Calculated properties

We ran PET-MAD-S 1.6 (machine-learned potential) on tetragonal ZrNi₄As₂ (space group P4₂/mnm) (+2% biaxial strain in (001), no Poisson relaxation) and found that its energy relative to the unstrained cell is 10.74 meV/atom and its mean in-plane stress, positive in tension is 6.294 GPa.
We ran PBEsol on ZnSe (space group Fm-3m) and found that its elastic constant C44 is 37.05 GPa, its Poisson's ratio (Hill average) is 0.296, its longitudinal speed of sound in a polycrystal is 4.557 km/s, its transverse speed of sound in a polycrystal is 2.454 km/s and its elastic Debye temperature is 309.2 K. Measurements on ZnSe (F-43m) find a Poisson's ratio of 0.28 (polycrystal, CVD), a longitudinal speed of sound of 4.58 km/s, a transverse speed of sound of 2.46 km/s and a Debye temperature of 289 K (calorimetric, low-temperature heat capacity).
When monoclinic Ir₂PtPdSi₄ (space group Pm) (biaxial ε_∥ = -0.8%, (001) plane) is calculated with PET-MAD-S 1.6 (machine-learned potential), the volume is 14.5 Å³/atom.
We ran HSE06@PBE on monoclinic ordered Ge₀.₂₅Si₀.₇₅O₂ (space group C2) (biaxial ε_∥ = -0.75%, (001) plane) and found that its calculated band gap is 6.60 eV.
When tetragonal K₅NCl₂ (space group P4/mmm) is calculated with revPBE (remark: doubtful), the density of states within about 0.2 eV of the Fermi level is 0.206 states/eV per atom.
We ran PBE on rock-salt indium mononitride (space group Fm3̄m) and found that its bulk modulus is 159 GPa. Measurements on InN (Fm-3m) find a bulk modulus of 170 GPa (rocksalt).
We ran GLLB-SC on Ta2O5 (space group Pmmn) (-3% uniaxial strain along [001]) and found that its hole mass (harmonic mean over directions) is 2.076 m_e.
We ran PBEsol on rhombohedral zinc germanium dinitride (space group R3m) (under uniaxial strain of +2% in the [0001] direction, other dimensions fixed) and found that its mean distance to the nearest neighbour is 1.882 Å, its shortest distance from Zn to its first shell of neighbours is 1.969 Å and its longest distance from Zn to its first shell of neighbours is 2.126 Å.
We ran WC on cubic perovskite lead metastannate and found that its calculated smallest direct gap is 2.461 eV. When PbSnO3 (Fd-3m) is measured, the band gap is 2.8 eV (powder, UV-vis diffuse reflectance).
We ran PBE on trigonal ordered Cd₀.₂₅Zn₀.₇₅S (space group P3m1) (under uniaxial strain of +2.4% in the [11̄00] direction, other dimensions fixed) and found that its electron effective mass is 0.16 m_e.
We ran PBEsol on ZrTiO4 (space group P-4m2) (at 10 GPa) and found that its volume is 9.9 Å³/atom.
We ran MACE-MPA-0 (machine-learned potential) on monoclinic AgCd₂GaO₄ (space group P2/m) and found that its lowest optical phonon at the zone centre (negative if imaginary) is -53.50 cm⁻¹.
We ran CHGNet 0.3.0 (machine-learned potential) on tetragonal MnCoPd₃Ni₃ (space group P4̄m2) (biaxial ε_∥ = -2%, (001) plane) and found that its volume is 12.8 Å³/atom.
We ran PBEsol on a sheet of H2MnO2 (remark: without LO-TO splitting) and found that its highest zone-center phonon is 3731 cm-1.
We ran PET-OMAD-S (machine-learned potential) on cubic TaWC₂ (space group Fd3̄m) and found that its formation energy is -0.25 eV/atom.
We ran LDA on cubic Fe₃Li (space group Pm3̄m) and found that its volume is 10.1 Å³/atom.
We ran rev-vdW-DF2 on hexagonal HgSnS₂ (space group P6̄m2) and found that its volume is 30.5 Å³/atom.
When Ge4SSe3 (space group Pm) is calculated with rSCAN, the electron effective mass is 0.25 m_e.
We ran revPBE on monoclinic Mo₂Re₂ZnAl (space group Cm) (biaxial ε_∥ = +3.6%, (100) plane) and found that its density of states within about 0.2 eV of the Fermi level is 0.624 states/eV per atom.
We ran MACE-MPA-0 (machine-learned potential) on monoclinic NbSn₃S₆Se₂ (space group Cm) (remark: without LO-TO splitting) and found that its highest zone-center phonon is 311 cm-1.
We ran PBE on orthorhombic PdPtGe (space group Amm2) (shear strain of +3.6% between the [010] and [001] directions) and found that its density of states within about 0.2 eV of the Fermi level is 0.233 states/eV per atom.
When hexagonal MoMnP₂Br₂ (space group P6̄m2) (fixed MoReP₂Br₂ cell) is calculated with PBE+D3(BJ), the mean distance to the nearest neighbour is 2.457 Å and the mean distance from the Mn site to its 6 nearest neighbours is 2.267 Å.
When monoclinic Co₃PtSiGe (space group Pm) is calculated with revPBE, the density of states within about 0.4 eV of the Fermi level is 0.805 states/eV per atom, the spin polarisation near the Fermi level is -37.73 % and the largest spin moment on one atom is 0.968 μB.
We ran PBE on L21 AuCuZn₂ (under uniaxial strain of +2% in the [111] direction, other dimensions fixed) (remark: doubtful) and found that its energy relative to the unstrained cell is 1.199 meV/atom and its uniaxial stress, positive in tension is 2.767 GPa.